Relaxed structures from a DFT study of B on Pb's site in PbSe (Fm-3m)

They can include metastable forms and reference structures, such as a clean host or a free molecule. Learned potentials proposed many of the starting structures, and made any amorphous part.

A periodic cell (BPb26Se27, charge +1), relaxed in r2SCAN+rVV10:
54
Lattice="9.2109 0 -9.2109 0 9.2109 -9.2109 9.2109 9.2109 0" pbc="T T T"
Pb 12.363 12.381 -18.388
B 10.02 10.019 -17.614
Se 9.299 9.316 -15.913
Se 12.25 12.297 -15.378
Se 15.319 15.351 -15.407
Pb 15.378 12.31 -15.3
Pb 9.245 12.382 -15.271
Pb 12.35 15.361 -15.283
Pb 12.412 9.215 -15.221
Se 9.162 6.109 -12.377
Se 6.063 9.205 -12.356
Pb 9.228 9.184 -12.253
Se 12.215 9.213 -12.274
Se 9.166 12.247 -12.31
Pb 12.336 12.309 -12.254
Se 15.308 12.254 -12.321
Se 12.222 15.348 -12.31
Pb 6.194 6.135 -12.232
Pb 12.328 6.171 -12.213
Pb 15.475 9.223 -12.165
Pb 6.18 12.295 -12.246
Pb 9.267 15.38 -12.187
Se 9.043 9.03 -9.372
Se 6.041 6.109 -9.257
Se 6.111 12.246 -9.256
Se 9.155 15.22 -9.263
Se 9.232 2.424 -9.186
Pb 9.224 6.141 -9.2
Se 12.191 6.174 -9.238
Pb 6.17 9.187 -9.197
Pb 12.369 9.223 -9.177
Se 15.243 9.2 -9.226
Pb 15.32 12.239 -9.153
Se 12.272 12.339 -9.225
Pb 9.233 12.356 -9.192
Pb 6.237 15.378 -9.157
Pb 3.052 6.123 -9.136
Se 2.508 9.312 -9.121
Se 6.121 3.065 -6.188
Pb 0.076 6.123 -6.162
Se 3.04 6.136 -6.168
Se 9.183 6.174 -6.231
Se 6.149 9.213 -6.202
Pb 6.15 0.032 -6.137
Pb 3.145 3.102 -6.072
Pb 6.211 6.17 -6.097
Pb 9.248 9.22 -6.05
Se 12.297 9.228 -6.12
Se 9.195 12.338 -6.146
Se 9.194 9.201 -3.179
Pb 3.078 0.029 -3.064
Se 3.019 3.064 -3.09
Se 6.087 6.146 -3.123
Pb 9.269 12.237 -3.104

A periodic cell (BPb63Se64, charge +1), relaxed in r2SCAN+rVV10:
128
Lattice="-12.2813 0 12.2813 0 12.2813 12.2813 -12.2813 12.2813 0" pbc="T T T"
Se -12.171 12.376 2.523
Pb -6.124 3.079 3.103
Se -3.06 3.067 3.085
Pb -9.178 6.131 3.104
Se -6.124 6.137 3.088
Se -9.191 9.201 3.09
Pb -9.101 12.263 3.181
Pb -12.275 15.442 3.179
Se -12.266 9.209 6.137
Se -15.338 12.279 6.135
Pb -9.179 3.078 6.157
Se -6.126 3.07 6.157
Se -9.193 6.137 6.158
Pb -6.109 6.148 6.173
Se -3.053 6.135 6.154
Pb -12.266 6.154 6.177
Pb -15.326 9.209 6.155
Pb -9.192 9.201 6.181
Se -6.128 9.206 6.154
Pb -3.051 9.202 6.173
Pb -18.381 12.272 6.181
Pb -12.256 12.281 6.246
Se -9.206 12.279 6.173
Pb -6.091 12.274 6.191
Pb -15.343 15.348 6.177
Se -12.266 15.341 6.176
Pb -12.264 18.448 6.189
Se -12.28 12.265 9.111
Se -9.197 3.066 9.221
Pb -15.329 6.124 9.234
Se -12.266 6.113 9.229
Se -6.128 6.135 9.228
Pb -9.191 6.151 9.224
Pb -18.408 9.209 9.237
Se -15.343 9.197 9.219
Pb -12.268 9.171 9.193
Se -9.2 9.208 9.23
Pb -6.108 9.202 9.23
Se -3.057 9.202 9.225
Se -18.427 12.279 9.225
Pb -15.367 12.266 9.196
Pb -9.165 12.279 9.245
Se -6.128 12.277 9.217
Pb -18.386 15.348 9.221
Se -15.334 15.34 9.229
Se -9.194 15.347 9.241
Pb -12.258 15.371 9.243
Pb -15.336 18.424 9.227
Se -12.267 18.413 9.219
Pb -3.014 12.273 9.268
Pb -12.257 21.52 9.269
Se -15.335 6.114 12.297
Pb -18.386 6.155 12.297
Pb -12.257 6.228 12.306
Se -9.207 6.154 12.298
Se -12.277 9.091 12.286
Se -18.425 9.209 12.298
Pb -15.369 9.172 12.294
Pb -9.164 9.217 12.308
Se -6.128 9.196 12.296
Pb -18.317 12.282 12.307
Se -15.452 12.265 12.283
Pb -12.239 12.302 12.324
Se -9.28 12.284 12.306
Pb -6.058 12.264 12.293
Se -3.139 12.263 12.29
Se -18.388 15.34 12.298
Se -12.256 15.263 12.308
Pb -9.198 15.344 12.299
Se -6.096 15.346 12.3
Pb -3.108 15.264 12.325
Pb -21.386 15.441 12.288
Pb -15.321 15.371 12.305
Pb -18.374 18.448 12.299
Se -15.344 18.413 12.296
Se -9.199 18.447 12.302
Pb -12.271 18.478 12.292
Se -12.274 21.395 12.289
Pb -9.27 21.432 12.331
Pb -15.294 21.521 12.305
Se -12.169 2.509 12.396
Se -22.042 12.375 12.393
B -23.717 13.111 13.128
Se -12.256 12.284 15.284
Pb -3.101 12.301 15.291
Pb -12.232 21.432 15.293
Pb -15.34 6.152 15.371
Se -12.266 6.155 15.356
Pb -18.382 9.201 15.371
Se -15.333 9.21 15.363
Pb -12.255 9.217 15.399
Se -9.195 9.223 15.369
Se -18.389 12.279 15.357
Pb -15.317 12.28 15.398
Pb -9.185 12.272 15.377
Se -6.093 12.281 15.367
Se -15.322 15.347 15.37
Pb -12.264 15.344 15.365
Se -9.201 15.342 15.362
Se -21.472 15.356 15.373
Pb -18.394 15.36 15.386
Pb -21.459 18.425 15.386
Se -18.405 18.419 15.369
Pb -15.332 18.427 15.379
Se -12.26 18.447 15.364
Pb -18.386 21.486 15.377
Se -15.325 21.496 15.36
Se -12.267 9.197 18.435
Se -15.345 12.277 18.435
Se -18.406 15.351 18.438
Se -21.475 18.419 18.439
Se -15.334 18.417 18.437
Se -18.408 21.487 18.437
Pb -12.269 12.264 18.506
Se -9.195 12.281 18.47
Se -12.263 15.345 18.468
Pb -21.459 15.36 18.451
Pb -15.337 15.354 18.455
Pb -18.39 18.427 18.454
Pb -21.467 21.486 18.459
Se -12.272 12.262 21.426
Pb -9.271 12.3 21.462
Se -15.329 15.334 21.516
Pb -12.239 15.263 21.456
Pb -18.39 15.355 21.507
Pb -21.465 18.428 21.512
Se -18.407 18.418 21.511
Se -21.484 21.496 21.519

A periodic cell (BPb26Se27, charge +1), relaxed in r2SCAN+rVV10:
54
Lattice="9.2109 0 -9.2109 0 9.2109 -9.2109 9.2109 9.2109 0" pbc="T T T"
Pb 15.446 15.488 -18.371
Pb 12.282 12.247 -18.349
Se 9.349 9.198 -15.764
Pb 9.308 12.247 -15.373
Se 12.264 12.264 -15.388
Se 15.347 15.339 -15.446
Pb 6.209 9.206 -15.346
Pb 12.377 15.344 -15.286
Se 9.168 6.115 -12.388
Se 6.069 9.184 -12.378
Pb 9.277 9.206 -12.371
Se 9.172 12.239 -12.391
Se 15.304 12.234 -12.356
Se 12.23 9.192 -12.278
Se 12.216 15.341 -12.313
Pb 6.212 6.138 -12.242
Pb 3.111 9.206 -12.244
Pb 6.214 12.27 -12.238
Pb 12.351 12.277 -12.227
Pb 9.295 15.49 -12.212
Se 8.999 9.215 -9.45
Se 9.144 1.868 -9.304
Se 6.057 6.115 -9.279
Se 6.048 12.237 -9.278
Se 9.149 16.529 -9.299
Pb 6.232 2.929 -9.159
Se 12.198 6.133 -9.244
Pb 9.259 6.286 -9.191
Pb 6.083 9.208 -9.177
Pb 12.273 9.2 -9.155
Se 15.09 9.194 -9.223
Pb 9.26 12.162 -9.191
Se 12.201 12.247 -9.241
Pb 3.084 6.163 -9.14
Se 2.685 9.198 -9.094
B 0.61 9.199 -8.628
Se 9.203 6.132 -6.253
Se 9.204 12.245 -6.25
Se 6.131 3.038 -6.232
Se 3.054 6.119 -6.179
Pb 0.098 6.163 -6.155
Se 6.167 9.191 -6.215
Pb 9.295 9.2 -6.177
Pb 3.164 3.069 -6.074
Pb 6.224 6.133 -6.099
Se 12.324 9.195 -6.119
Pb 6.223 12.278 -6.105
Pb 3.236 9.206 -6.002
Se 9.224 9.194 -3.36
Se 3.007 3.04 -3.102
Se 6.091 6.127 -3.144
Pb 0.085 2.929 -3.007
Pb 3.143 6.132 -3.014
Pb 6.276 9.205 -2.97

A periodic cell (BPb26Se27, charge +1), relaxed in HSE06:
54
Lattice="9.2109 0 -9.2109 0 9.2109 -9.2109 9.2109 9.2109 0" pbc="T T T"
Pb 12.363 12.381 -18.38
B 10.03 10.033 -17.6
Se 9.307 9.331 -15.91
Se 12.253 12.299 -15.376
Se 15.32 15.35 -15.413
Pb 15.381 12.312 -15.297
Pb 9.253 12.382 -15.27
Pb 12.354 15.36 -15.28
Pb 12.406 9.22 -15.228
Se 9.158 6.111 -12.377
Se 6.059 9.209 -12.359
Se 12.21 9.21 -12.282
Se 15.306 12.25 -12.323
Se 9.159 12.254 -12.31
Pb 12.338 12.312 -12.252
Se 12.216 15.348 -12.311
Pb 6.195 6.134 -12.231
Pb 12.33 6.17 -12.21
Pb 9.223 9.18 -12.218
Pb 15.472 9.222 -12.169
Pb 6.185 12.298 -12.241
Pb 9.27 15.375 -12.189
Se 9.059 9.031 -9.36
Se 6.043 6.11 -9.261
Se 6.11 12.254 -9.262
Se 9.155 15.181 -9.264
Se 9.248 2.431 -9.172
Pb 9.226 6.168 -9.196
Se 12.183 6.168 -9.241
Pb 6.203 9.181 -9.202
Pb 12.368 9.214 -9.187
Se 15.202 9.199 -9.226
Se 12.271 12.335 -9.229
Pb 9.234 12.359 -9.191
Pb 6.234 15.375 -9.155
Pb 3.061 6.11 -9.131
Se 2.508 9.33 -9.113
Pb 15.313 12.238 -9.143
Se 6.119 3.063 -6.186
Pb 0.082 6.109 -6.155
Se 3.039 6.135 -6.169
Se 9.178 6.17 -6.235
Se 6.138 9.21 -6.208
Pb 6.137 0.035 -6.135
Pb 3.147 3.108 -6.07
Pb 6.213 6.17 -6.094
Pb 9.237 9.212 -6.051
Se 12.29 9.233 -6.129
Se 9.191 12.335 -6.149
Se 9.194 9.199 -3.219
Pb 3.081 0.033 -3.077
Se 3.022 3.063 -3.091
Se 6.088 6.148 -3.119
Pb 9.281 12.236 -3.112

A periodic cell (BPb26Se27, net moment 1 μB), relaxed in HSE06:
54
Lattice="9.2109 0 -9.2109 0 9.2109 -9.2109 9.2109 9.2109 0" pbc="T T T"
Pb 12.376 12.392 -18.383
B 10.034 10.036 -17.596
Se 9.317 9.335 -15.9
Se 12.272 12.314 -15.358
Se 15.335 15.356 -15.405
Pb 15.391 12.31 -15.297
Pb 9.249 12.392 -15.256
Pb 12.368 15.374 -15.266
Pb 12.443 9.215 -15.19
Se 9.169 6.105 -12.374
Se 6.068 9.217 -12.35
Se 12.218 9.225 -12.262
Se 9.17 12.266 -12.304
Se 15.321 12.272 -12.31
Se 12.226 15.355 -12.295
Pb 6.195 6.145 -12.231
Pb 12.326 6.169 -12.204
Pb 9.233 9.181 -12.248
Pb 6.174 12.281 -12.25
Pb 12.338 12.308 -12.242
Pb 9.258 15.383 -12.188
Se 9.025 9.007 -9.392
Se 6.044 6.104 -9.251
Se 6.115 12.265 -9.251
Se 9.154 15.176 -9.265
Se 9.256 2.441 -9.164
Pb 9.222 6.168 -9.2
Se 12.188 6.181 -9.223
Pb 6.168 9.184 -9.189
Pb 12.366 9.224 -9.158
Se 15.203 9.2 -9.244
Pb 15.308 12.226 -9.157
Pb 9.234 12.348 -9.19
Se 12.277 12.35 -9.209
Pb 6.233 15.384 -9.162
Pb 3.047 6.121 -9.129
Se 2.518 9.333 -9.102
Se 6.135 3.083 -6.183
Pb 0.08 6.118 -6.165
Se 3.053 6.147 -6.155
Se 9.198 6.183 -6.231
Se 6.158 9.227 -6.201
Pb 6.164 0.028 -6.138
Pb 3.15 3.104 -6.063
Pb 6.218 6.17 -6.095
Pb 9.265 9.223 -6.054
Se 12.312 9.246 -6.107
Se 9.211 12.35 -6.143
Se 9.176 9.202 -3.215
Se 3.026 3.083 -3.074
Se 6.09 6.129 -3.117
Pb 9.266 12.225 -3.118
Pb 3.075 0.028 -3.046
Pb 6.242 9.21 -2.97

A periodic cell (BPb26Se27, charge +1), relaxed in DD-RSH-CAM:
54
Lattice="9.2109 0 -9.2109 0 9.2109 -9.2109 9.2109 9.2109 0" pbc="T T T"
Pb 12.362 12.381 -18.383
B 10.029 10.027 -17.602
Se 9.306 9.328 -15.908
Se 12.253 12.298 -15.376
Se 15.323 15.35 -15.411
Pb 15.381 12.31 -15.302
Pb 9.251 12.382 -15.272
Pb 12.351 15.363 -15.284
Pb 12.407 9.219 -15.227
Se 9.16 6.112 -12.375
Se 6.061 9.21 -12.357
Se 12.213 9.211 -12.28
Se 15.307 12.249 -12.322
Se 9.161 12.255 -12.308
Pb 12.334 12.31 -12.251
Se 12.219 15.348 -12.308
Pb 6.191 6.133 -12.235
Pb 12.328 6.168 -12.213
Pb 9.222 9.183 -12.225
Pb 15.472 9.22 -12.168
Pb 6.181 12.298 -12.244
Pb 9.266 15.378 -12.19
Se 9.059 9.028 -9.36
Se 6.045 6.111 -9.259
Se 6.112 12.255 -9.26
Se 9.158 15.184 -9.262
Se 9.246 2.428 -9.174
Pb 9.223 6.158 -9.199
Se 12.184 6.169 -9.237
Pb 6.197 9.184 -9.203
Pb 12.362 9.218 -9.185
Se 15.207 9.2 -9.223
Pb 9.236 12.35 -9.189
Se 12.271 12.335 -9.228
Pb 6.232 15.378 -9.158
Pb 3.055 6.117 -9.135
Se 2.51 9.327 -9.114
Pb 15.319 12.238 -9.148
Se 6.123 3.063 -6.186
Pb 0.078 6.116 -6.16
Se 3.041 6.135 -6.167
Se 9.182 6.172 -6.234
Se 6.141 9.211 -6.205
Pb 6.144 0.032 -6.139
Pb 3.143 3.106 -6.073
Pb 6.211 6.168 -6.097
Pb 9.239 9.217 -6.057
Se 12.291 9.233 -6.129
Se 9.192 12.335 -6.149
Se 9.197 9.2 -3.213
Pb 3.077 0.031 -3.07
Se 3.023 3.063 -3.087
Se 6.09 6.148 -3.117
Pb 9.275 12.236 -3.106

A periodic cell (BPb26Se27, net moment 1 μB), relaxed in DD-RSH-CAM:
54
Lattice="9.2109 0 -9.2109 0 9.2109 -9.2109 9.2109 9.2109 0" pbc="T T T"
Pb 12.371 12.389 -18.385
B 10.03 10.03 -17.6
Se 9.316 9.333 -15.899
Se 12.273 12.313 -15.357
Se 15.337 15.357 -15.403
Pb 6.174 9.237 -15.349
Pb 15.391 12.31 -15.3
Pb 9.247 12.39 -15.262
Pb 12.366 15.375 -15.268
Pb 12.438 9.213 -15.194
Se 9.17 6.107 -12.373
Se 6.069 9.217 -12.349
Pb 9.231 9.182 -12.263
Se 12.221 9.226 -12.26
Pb 6.172 12.282 -12.252
Se 9.171 12.266 -12.302
Se 15.32 12.269 -12.311
Se 12.227 15.356 -12.292
Pb 6.193 6.143 -12.234
Pb 12.323 6.167 -12.206
Pb 3.075 9.237 -12.247
Pb 12.335 12.308 -12.242
Pb 9.257 15.382 -12.192
Se 9.027 9.007 -9.389
Se 9.155 15.185 -9.264
Se 9.253 2.438 -9.166
Se 6.046 6.106 -9.25
Pb 9.219 6.146 -9.203
Se 12.189 6.184 -9.22
Pb 6.152 9.186 -9.191
Pb 12.36 9.227 -9.158
Se 15.213 9.2 -9.24
Pb 15.32 12.23 -9.161
Se 6.118 12.266 -9.25
Pb 9.235 12.339 -9.189
Se 12.278 12.351 -9.207
Pb 6.229 15.383 -9.164
Pb 3.046 6.132 -9.132
Se 2.519 9.33 -9.104
Se 6.137 3.082 -6.182
Pb 0.078 6.129 -6.166
Se 3.056 6.146 -6.153
Se 9.201 6.186 -6.23
Se 6.161 9.228 -6.197
Pb 3.148 3.105 -6.065
Pb 6.217 6.168 -6.098
Pb 9.265 9.227 -6.061
Se 12.314 9.247 -6.106
Se 9.213 12.351 -6.142
Se 9.181 9.202 -3.205
Se 3.026 3.082 -3.073
Se 6.092 6.132 -3.115
Pb 9.261 12.229 -3.106
Pb 6.242 9.21 -2.971
